{"compound": "rhombohedral Li2TaNbO6", "space_group": "R3", "method": "DFT-PBE", "lattice parameter a [angstrom]": 5.187, "unit-cell parameter c [angstrom]": 13.96, "theoretical density [g cm⁻³]": 5.878, "average nearest-neighbour interatomic distance [angstrom]": 1.940}
{"compound": "PbBeS2", "space_group": "P-6m2", "method": "rVV10", "volume per atom [Å3/atom]": 25.2}
{"compound": "WNb4C5", "space_group": "R-3m", "method": "DFT-PBE", "near-Fermi-level density of states (DOS, window half-width ≈ 0.2 eV) [states/eV per atom]": 0.407}
{"compound": "Cs2Cr2V2O9", "space_group": "P1", "method": "PBE+U", "max. atomic spin moment ms [μB]": 2.980}
{"compound": "tetragonal Rb2CaSnBr6", "space_group": "P4/mmm", "method": "DFT-PBE", "average electron effective mass [m0]": 0.20}
{"compound": "tetragonal HfZr3O8", "space_group": "P-4m2", "system": "-3% [001] uniaxial strain", "method": "DFT-PBE", "average lateral strain [%]": 0.315}
{"compound": "orthorhombic Na2LiTe3", "space_group": "Cmcm", "method": "PBEsol+D3(BJ)", "near-Fermi-level density of states (DOS, window half-width ≈ 0.4 eV) [states/eV per atom]": 0.331}
{"compound": "cubic MgZnGa4N4F4", "space_group": "F-43m", "method": "SevenNet-0 (machine-learned potential)", "bulk elastic modulus [GPa]": 105}
{"compound": "LiCH3O3", "space_group": "Pna21", "method": "PBE+D3(BJ)", "lattice parameter a [angstrom]": 9.918, "unit-cell parameter c [angstrom]": 4.825, "theoretical density [g cm⁻³]": 1.518, "average nearest-neighbour interatomic distance [angstrom]": 1.207, "smallest first-neighbour distance of hydrogen [angstrom]": 0.991, "longest center-to-vertex distance in the H coordination polyhedron [angstrom]": 1.109, "experiment": "a = 9.974, b = 6.41, c = 4.833 Å (single crystal, 110 K, high-resolution single-crystal X-ray diffraction, on the paper's own axes)"}
{"compound": "orthorhombic CuHfTiP3", "space_group": "Pmm2", "method": "PET-OMat-S (machine-learned potential)", "bulk elastic modulus [GPa]": 120}
{"compound": "Mg4I5Br3", "system": "sheet, under an in-plane biaxial strain of +4.5%", "method": "DFT-PBE", "average nearest-neighbour interatomic distance [angstrom]": 2.859, "distance between the outermost atomic planes [angstrom]": 3.336, "smallest first-neighbour distance of magnesium [angstrom]": 2.765, "longest center-to-vertex distance in the Mg coordination polyhedron [angstrom]": 2.993}
{"compound": "Ni2GeO4", "space_group": "Fd-3m", "system": "spins ferromagnetic", "method": "DFT (LDA)", "max. atomic spin moment ms [μB]": 1.536, "experiment": "Ni2GeO4 (cubic, Fd-3m): ordered moment 2.2 μB (for Ni, 4.2 K)"}
{"compound": "rhombohedral InGaN2", "space_group": "R-3m", "method": "DFT-PBEsol", "theoretical density [g cm⁻³]": 8.050, "average nearest-neighbour interatomic distance [angstrom]": 2.188, "lattice parameter a [angstrom]": 3.136, "unit-cell parameter c [angstrom]": 15.44, "average distance from the Ga site to its 6 nearest neighbors [angstrom]": 2.152}
{"compound": "monoclinic Pb6HgZnTe8", "space_group": "P2/m", "method": "GFN1-xTB (tight binding)", "Hill-averaged shear modulus GH [GPa]": 32.34, "VRH Young's modulus [GPa]": 85.75}
{"compound": "orthorhombic BeZn2", "space_group": "Amm2", "method": "DFT-PBEsol", "near-Fermi-level density of states (DOS, window half-width ≈ 0.2 eV) [states/eV per atom]": 0.195}
{"compound": "CuZnAs", "space_group": "F-43m", "system": "+1% biaxial strain in the (001) plane", "method": "PET-MAD-S 1.6 (machine-learned potential)", "strain energy [meV/atom]": 0.522, "average in-plane normal stress (+ tensile, − compressive) [GPa]": 0.519}
{"compound": "trigonal Zn2SSe", "space_group": "P3m1", "system": "+4.5% [11-20] uniaxial strain", "method": "PBEsol+D3(BJ)", "strain energy [meV/atom]": 8.251, "longitudinal stress in uniaxial tension (+) or compression (−) [GPa]": 2.830}
{"compound": "monoclinic Sn3Ge2SiN8", "space_group": "Pm", "system": "under biaxial strain of +1% in the (001) plane", "method": "PET-OMat-S (machine-learned potential)", "volume per atom [Å3/atom]": 14.6}
{"compound": "monoclinic TaWTiN3", "space_group": "Cm", "system": "+0.5% [010] uniaxial strain", "method": "CHGNet 0.3.0 (machine-learned potential)", "strain energy [meV/atom]": 0.160, "longitudinal stress in uniaxial tension (+) or compression (−) [GPa]": 0.977}
{"compound": "GaP", "space_group": "P63/mmc", "method": "GFN1-xTB (tight binding)", "remark": "doubtful: it relaxed to a cell whose proportions differ from the given one's by over 8%", "volume per atom [Å3/atom]": 30.7, "experiment": "GaP (F-43m): volume 20.24 Å³/atom (diffraction)"}
{"compound": "MgSnO3", "space_group": "Pm-3m", "method": "DFT-PBE", "Hill-averaged shear modulus GH [GPa]": 70.24, "VRH Young's modulus [GPa]": 183.1, "single-crystal elastic constant C11 [GPa]": 298.3, "single-crystal elastic constant C12 [GPa]": 84.06, "single-crystal elastic constant C44 [GPa]": 52.62}
{"compound": "monoclinic Y2GeO5", "space_group": "C2/c", "method": "DFT-PBE", "calculated Eg [eV]": 4.10}
{"compound": "rhombohedral InAl3O6", "space_group": "R3", "method": "DFT-PBEsol", "total (electronic + ionic) dielectric constant": 11.7}
{"compound": "PbMgSe2", "space_group": "R3m", "method": "rev-vdW-DF2", "volume per atom [Å3/atom]": 29.1}
{"compound": "TiSn2S3Se3", "system": "sheet", "method": "DFT-r2SCAN", "calculated Eg [eV]": 0.37}
{"compound": "B1 CrN", "system": "-3% [111] uniaxial strain", "method": "DFT-PBEsol", "remark": "not the ground state", "net magnetization [μB/atom]": 0.93}
{"compound": "tetragonal TaVSe5", "space_group": "I4mm", "system": "at 1 GPa", "method": "DFT-PBE", "near-Fermi-level density of states (DOS, window half-width ≈ 0.2 eV) [states/eV per atom]": 0.630, "DOS spin polarization near EF [%]": 15.94}
{"compound": "tetragonal Sc2InN3", "space_group": "P4/mmm", "system": "+4.5% [001] uniaxial strain", "method": "DFT-PBEsol", "strain energy [meV/atom]": 16.94, "longitudinal stress in uniaxial tension (+) or compression (−) [GPa]": 9.622}
{"compound": "cubic Tl2InScF6", "space_group": "Fm-3m", "method": "DFT-PBEsol", "directionally averaged hole effective mass (harmonic mean) [m0]": 1.298}
{"compound": "monoclinic V2Fe3C2", "space_group": "C2/c", "method": "DFT-PBE", "net magnetization [μB/atom]": 0.00}
{"compound": "rock salt NaF", "system": "at 9 GPa", "method": "GW (G0W0 from PBE)", "calculated Eg [eV]": 11.78, "experiment": "NaF (Fm-3m) at ambient pressure: band gap 11.5 eV"}
{"compound": "Cs2NaBiF6", "space_group": "P4/mmm", "method": "DFT-PBEsol", "remark": "doubtful", "lowest zone-center optical phonon frequency (negative if imaginary) [cm^-1]": -66.38}